Crystal & Symmetry & System & measured & Theory & Result \\
\hline
Ba2SnZrO6 & P4/mmm & - & BaZr0.5Sn0.5O3 (alloy, Pm-3m): band gap = 4.2 eV (UV-vis diffuse reflectance at room temperature) & r²SCAN & calculated energy band gap 3.01 eV \\
orthorhombic Nb5TaN6 & Pmm2, No. 25 & - & - & GGA-PBEsol & lattice parameter a 2.933 angstrom; b 8.577 angstrom; c 5.079 angstrom; mass density 9.483 g/cc; average distance from each atom to its closest neighbor 2.211 angstrom \\
tetragonal Sn2CuSbF8 & P4mm, No. 99 & - & - & DFT-LDA & ΔH_f -1.99 eV atom⁻¹ \\
tetragonal AlZn2Zr & P4/mmm, No. 123 & - & - & revPBE & ΔH_f -0.39 eV atom⁻¹ \\
trigonal VSiC2 & P3m1, No. 156 & - & - & PET-OMat-S (machine-learned potential) & mean atomic volume 11.1 A^3/atom \\
L21 Ru2MnSi & - & - & - & GGA-PBEsol & ΔH_f -0.47 eV atom⁻¹ \\
monoclinic ordered Ge0.8Si0.2 & C2/m, No. 12 & biaxially strained by +1.6% in the (100) plane & - & GGA-PBE & elastic strain energy 5.597 meV/atom; mean biaxial stress (tension positive) 2.272 GPa \\
tetragonal ordered Hf0.5Zr0.5O2 & P-4m2, No. 115 & biaxially strained by -3% in the (100) plane & - & r²SCAN & elastic strain energy 20.72 meV/atom; mean biaxial stress (tension positive) -10.47 GPa \\